First-principles data

We ran r2SCAN meta-GGA on cubic perovskite SrWO₃ (cell parameters taken from BaWO₃) and found that its VRH Poisson's ratio is 0.311, its longitudinal sound speed in the polycrystalline material is 5.839 km/s, its S-wave velocity of the polycrystalline material is 3.060 km/s and its θD from elastic constants is 430.2 K.
When KCdCl₃ (Pm-3m, cubic) is calculated with PW91, the VRH Poisson's ratio is 0.322, the longitudinal sound speed in the polycrystalline material is 4.022 km/s, the S-wave velocity of the polycrystalline material is 2.063 km/s and the θD from elastic constants is 223.9 K.
We ran DFT (PBEsol) on Ca2H3AsO6 (P-62m) (remark: doubtful: the cell is unstable against strain in DFT) and found that its VRH Poisson's ratio is 0.402.
When rock-salt ScN is calculated with DFT-LDA, the VRH Poisson's ratio is 0.190, the longitudinal sound speed in the polycrystalline material is 10.13 km/s, the S-wave velocity of the polycrystalline material is 6.267 km/s and the θD from elastic constants is 928.0 K. When ScN (Fm-3m) is measured, the Debye temperature is 721 K.
When B2 IrAl (Pm-3m, cubic) is calculated with DFT (PBEsol), the VRH Poisson's ratio is 0.323, the longitudinal sound speed in the polycrystalline material is 5.308 km/s, the S-wave velocity of the polycrystalline material is 2.716 km/s and the θD from elastic constants is 381.6 K.
When cubic RbGeBr₃ (Pm-3m, cubic) is calculated with DFT-LDA, the VRH Poisson's ratio is 0.279, the longitudinal sound speed in the polycrystalline material is 3.405 km/s, the S-wave velocity of the polycrystalline material is 1.884 km/s and the θD from elastic constants is 198.5 K.
When GaAlO3 (Pm-3m) (on the lattice of InAlO3) is calculated with r2SCAN meta-GGA, the VRH Poisson's ratio is 0.321, the longitudinal sound speed in the polycrystalline material is 7.242 km/s, the S-wave velocity of the polycrystalline material is 3.715 km/s and the θD from elastic constants is 577.8 K.
When cubic CsPbBr₃ is calculated with RPBE, the VRH Poisson's ratio is 0.296, the longitudinal sound speed in the polycrystalline material is 2.470 km/s, the S-wave velocity of the polycrystalline material is 1.329 km/s and the θD from elastic constants is 123.0 K.
We ran DFT (PBEsol) on YIn₃ (Pm-3m, cubic) (cell parameters taken from YTl₃) and found that its VRH Poisson's ratio is 0.286, its longitudinal sound speed in the polycrystalline material is 3.273 km/s, its S-wave velocity of the polycrystalline material is 1.793 km/s and its θD from elastic constants is 202.7 K.
When zinc-blende InP (F-43m) is calculated with DFT-LDA, the VRH Poisson's ratio is 0.298, the Vickers hardness HV from an empirical formula is 5.116 GPa, the longitudinal sound speed in the polycrystalline material is 4.890 km/s, the S-wave velocity of the polycrystalline material is 2.622 km/s and the θD from elastic constants is 299.9 K. Experimentally, InP (F-43m) has a Poisson's ratio of 0.369 (zincblende, single crystal, 300 K, stress and transverse strain within {111} plane, from measured elastic constants, ultrasonic wave velocities), a Vickers hardness of 4.2 GPa, a longitudinal speed of sound of 4.99 km/s, a transverse speed of sound of 3.08 km/s and a Debye temperature of 321 K.
We ran DFT (PBEsol) on SnSi₃Ge₄ (P-43m, cubic) and found that its VRH Poisson's ratio is 0.232, its Vickers hardness HV from an empirical formula is 7.176 GPa, its longitudinal sound speed in the polycrystalline material is 5.532 km/s, its S-wave velocity of the polycrystalline material is 3.268 km/s and its θD from elastic constants is 378.9 K.
We ran DFT (PBEsol) on LaAl₂ (Fd-3m, cubic) (cell parameters taken from CaAl₂) and found that its VRH Poisson's ratio is 0.244, its longitudinal sound speed in the polycrystalline material is 5.474 km/s, its S-wave velocity of the polycrystalline material is 3.187 km/s and its θD from elastic constants is 381.9 K. Experiment gives unstrained LaAl2 (Fd-3m) a Debye temperature of 352 K (calorimetric, low-temperature heat capacity).
We ran DFT (PBE) on B2 RuSi and found that its VRH Poisson's ratio is 0.314, its longitudinal sound speed in the polycrystalline material is 6.889 km/s, its S-wave velocity of the polycrystalline material is 3.587 km/s and its θD from elastic constants is 511.7 K.
When AlN (F-43m) is calculated with optB86b-vdW, the VRH Poisson's ratio is 0.246, the Vickers hardness HV from an empirical formula is 18.36 GPa, the longitudinal sound speed in the polycrystalline material is 10.59 km/s, the S-wave velocity of the polycrystalline material is 6.146 km/s and the θD from elastic constants is 925.2 K. In the lab, AlN (P63mc) shows a Poisson's ratio of 0.24 (ceramic), a longitudinal speed of sound of 10400 m/s (single crystal, thickness extensional mode) and a Debye temperature of 1150 K (298 K). In the lab, AlN (wurtzite, P63mc) shows a Vickers hardness of 1230 kgf/mm², or 12.06 GPa and a transverse speed of sound of 6333 m/s, or 6.333 km/s.
When CaSrSn₂O₆ (Fm-3m, cubic) is calculated with DFT (PBE), the VRH Poisson's ratio is 0.253, the longitudinal sound speed in the polycrystalline material is 6.838 km/s, the S-wave velocity of the polycrystalline material is 3.931 km/s and the θD from elastic constants is 545.0 K.
We ran DFT (PBE) on LiAg₃Cl₄ (P-43m, cubic) and found that its VRH Poisson's ratio is 0.425, its longitudinal sound speed in the polycrystalline material is 2.970 km/s, its S-wave velocity of the polycrystalline material is 1.075 km/s and its θD from elastic constants is 123.0 K.